Calculated properties

With PET-OMat-S (machine-learned potential), we obtain for Na3PuO4 (Fmmm) (remark: without LO-TO splitting) a highest Γ-point phonon frequency of 595 cm^-1.
With PET-MAD-S 1.6 (machine-learned potential), we obtain for MoPd₇ (I4/mmm) (remark: without LO-TO splitting) a highest Γ-point phonon frequency of 219 cm^-1.
With GGA-PBEsol, we obtain for Ni₂AuTe₆ (P3̄1m) (remark: without LO-TO splitting) a highest Γ-point phonon frequency of 216 cm^-1.
Calculations on Ba₂BiNbO₆ (C2/m) with SevenNet-0+D3(BJ) (machine-learned potential) (remark: without LO-TO splitting) yield a highest Γ-point phonon frequency of 737 cm^-1.
With GGA-PBEsol, we obtain for GdLu₅N₆ (C2/m) (remark: without LO-TO splitting) a highest Γ-point phonon frequency of 578 cm^-1.
Calculations on Sc8TeSe3 (I4mm) with MACE-MPA-0 (machine-learned potential) (remark: without LO-TO splitting) yield a highest Γ-point phonon frequency of 214 cm^-1.
Calculations on La₈AsP₃Sb₄ (I4/mmm) with MACE-MPA-0 (machine-learned potential) (remark: without LO-TO splitting) yield a highest Γ-point phonon frequency of 200 cm^-1.
With WC, we obtain for Sn₅Si₃ (P4̄m2) (remark: without LO-TO splitting) a highest Γ-point phonon frequency of 381 cm^-1.
With PET-MAD-S 1.6 (machine-learned potential), we obtain for AuSbTe₂ (Cmmm) (remark: without LO-TO splitting) a highest Γ-point phonon frequency of 175 cm^-1.
Calculations on C23H11F5O2S2 (P-1) (at 0.5 GPa) with PET-OMat-S+D3(BJ) (machine-learned potential) (remark: without LO-TO splitting) yield a highest Γ-point phonon frequency of 3215 cm^-1.
With MACE-MPA-0 (machine-learned potential), we obtain for Ba₄BiO₆ (R3̄c) (remark: without LO-TO splitting) a highest Γ-point phonon frequency of 415 cm^-1.
With PET-OMat-S (machine-learned potential), we obtain for BaAg4Sn (F-43m) (remark: without LO-TO splitting) a highest Γ-point phonon frequency of 163 cm^-1.
With PET-OMat-S (machine-learned potential), we obtain for SnGeSi₂N₄ (I4̄) (remark: without LO-TO splitting) a highest Γ-point phonon frequency of 924 cm^-1.
With GGA-PBEsol, we obtain for HfMo₅ (Cmmm) (remark: without LO-TO splitting) a highest Γ-point phonon frequency of 264 cm^-1.
Calculations on Ti₄Mn₂Ir₄NiPtAl₄ (I4̄2m) with MACE-MPA-0 (machine-learned potential) (remark: without LO-TO splitting) yield a highest Γ-point phonon frequency of 333 cm^-1.
Experiment gives unstrained MgSiN2 (wurtzite-derived orthorhombic, Pna21) a highest zone-centre phonon of 1026 cm⁻¹ (powder, Raman). Calculations on chalcopyrite magnesium silicon nitride (I4̄2d) (biaxially strained by -2.4% in the (001) plane) with GGA-PBEsol (remark: without LO-TO splitting) yield a highest Γ-point phonon frequency of 875 cm^-1.